Calculated properties

trigonal ZnCdAsCl in P3m1 by DFT-LDA -> volume 24.3 Å^3/atom
orthorhombic tridymite (SiO$_2$) in C222$_1$, (001)-plane biaxial strain: +0.75% by non-SCC DFTB (tight binding) -> volume 14.1 Å^3/atom [experiment: unstrained SiO2 (C2221): volume 15.08 Å³/atom (diffraction)]
rhombohedral GaInO$_3$ in R32 by GGA-PBEsol -> volume 11.2 Å^3/atom [experiment: GaInO3 (P63/mmc): volume 11.42 Å³/atom (diffraction)]
Cs4PbCTe in R3m by WC -> volume 51.4 Å^3/atom